Calculated properties

Crystal & Symmetry & System & Functional & Result & experiment \\
\hline
calcite-type indium borate & R$\bar{3}$c, #167 & - & PBEsol & wavenumber of the lowest-lying optical phonon at the Brillouin zone centre (negative if imaginary) 149.5 1/cm; direction-averaged optical dielectric constant 3.693; n$_∞$ (orientational average) 1.922; extraordinary minus ordinary refractive index -0.135 & refractive index = 1.8488 (in the basal plane, minimum-deviation prism) \\
tetragonal Fe$_2$PtNi$_9$ & P4/mmm, #123 & +1% [100] uniaxial strain & PET-OMat-S (machine-learned potential) & E$_{strained}$ − E$_{unstrained}$ 0.544 meV per atom; applied uniaxial stress (σ > 0 for tension) 1.544 GPa & - \\
orthorhombic PdSb$_4$ & Ccce, #68 & - & r²SCAN & mean atomic volume 25.3 Å^3/atom & - \\
monoclinic ordered Zr$_{0.5}$Ti$_{0.5}$O$_2$ & P2$_1$/c, #14 & - & MACE-MPA-0+D3(BJ) (machine-learned potential) & formation enthalpy -3.34 eV per atom & ZrTiO4 (Pbcn): formation enthalpy = -2024.1 kJ/mol (298 K) \\